DFT results

According to the Hubbard-I limit (on PBEsol, with multiplets scaled to measurement), tetragonal GdY2Zn3 intermetallic (space group P4/mmm, No. 123) has a f ion's valence in the Hubbard-I limit of 3 and an energy to bring an electron from the filled bands into the f shell, in the Hubbard-I limit of 4.3 eV.